Computed values

According to PET-MAD-S 1.6 (machine-learned potential), fluorite-type PbF2 has a mean atomic volume of 17.4 Å3/atom. Measurements on PbF2 (Fm-3m) find a volume of 17.46 Å³/atom (diffraction). At the DFT-PBE level, V substituting for W in WMoO6 [P4mm] (1 in 4) shows a unit-cell parameter a of 5.296 Å, a length of lattice vector c of 4.128 Å, an average nearest-neighbor distance at the 5-coordinate dopant site of 1.834 Å and a relative change in volume per atom of 0.180 %. According to PET-OMat-S (machine-learned potential), the (100) surface of Ru2GaP [P21] (14.1 Å film) has a surface energy per unit area of 1.85 J m⁻². At the DFT-PBEsol level, ordered ZnS0.5Se0.5 [R3m] shows a unit-cell parameter a of 3.887 Å, a length of lattice vector c of 19.06 Å, a mass per unit volume of 4.828 g/cm3, an average nearest-neighbour interatomic distance of 2.350 Å and a minimum atomic pair distance r_min of 2.317 Å. According to DFT-PBEsol, a free-standing 2D crystal of Mo3S4SeTe [Cm] (3L) (remark: doubtful) has a conduction band minimum below the vacuum level of 3.90 eV. At the PBE+D3(BJ) level, the (11-20) surface of CdZnS2 [R3m] (8.0 Å film) shows a calculated direct band gap of 1.973 eV. At the DFT-PBE level, wurtzite ZnO shows a unit-cell parameter a of 3.280 Å and a length of lattice vector c of 5.293 Å. In experiments on it, a = 3.249, c = 5.207 Å (wurtzite, 300 K). According to DFT-PBEsol, V_W^0 in ordered W0.25Mo0.75N [P-3m1] (32-atom simulation cell, with respect to the elemental phases) (remark: doubtful: it includes the strain energy of another functional's geometry) has a defect formation energy of -0.10 eV. According to DFT-r2SCAN, AlMn2B2 MAB phase [Cmmm] has a DOS within ~0.4 eV of E_F of 0.515 states/eV per atom, a spin polarisation in the vicinity of the Fermi level of -39.67 % and a largest atomic spin magnetic moment of 2.355 μ_B. When it is measured, the ordered moment is 0.71 μB (for Mn, at 1.6 K, by neutron diffraction). According to DFT-PBE, the TiSi (010) surface [Cmmm] (film thickness 10.5 Å) has a DOS within ~0.2 eV of E_F of 0.701 states/eV per atom. At the SevenNet-0 (machine-learned potential) level, the (010) surface of brookite TiO2 [Pbca] (4.6 Å film) shows a surface energy per unit area of 0.54 J m⁻². When TiO2 (brookite, Pbca) is measured, the mean surface energy is 1 J/m² (calorimetry). According to LAK, V_Ti^0 (site 2 of 2) in ordered Hf0.25Ti0.75N [R-3m] (32-atom simulation cell, with respect to the elemental phases) (remark: doubtful: it includes the strain energy of another functional's geometry) has a defect formation energy of 2.12 eV. According to DFT-PBE, a neutral As interstitial in marcasite-type RuAs2 [Pnnm] (24-atom cell, Ru-rich) (remark: doubtful: it includes the strain energy of another functional's geometry) has a defect formation energy of 6.75 eV. At the DFT-r2SCAN level, V_C^0 (site 2 of 3) in SnSi4C3Ge2 [P3m1] (30-atom supercell) shows an avg. 1NN radial relaxation around the defect (+ outward, − inward) of -0.204 Å and a maximum host-atom displacement Δr_max of 1.306 Å. At the DFT (LDA) level, a free-standing 2D crystal of HfSnO3 [R-3] (number of layers: 1) (remark: doubtful) shows a CBM effective mass of 2.72 m0. According to DFT-PBE, Zn_Hg in HgBa [Pm-3m] (1 out of 16) has a DOS within ~0.4 eV of E_F of 0.799 states/eV per atom.